DFT results

SrTeO$_{3}$ (Pnnm) was studied in r2SCANh, where its calculated band gap equals 4.42 eV.

Sn$_{19}$Zn$_{4}$Ba$_{4}$ (I-43m) was studied in HSE06, where its calculated band gap equals 0.39 eV.

Within HSE06, MgCdGeO4 (Pnma) is found to have a calculated band gap of 3.79 eV.

Within HSE06, TaBiBa$_{2}$O$_{6}$ (R-3) is found to have a calculated band gap of 3.62 eV. Experiment gives TaBiBa2O6 (R-3) a band gap of 3.2 eV (film, 40 nm, optical absorption).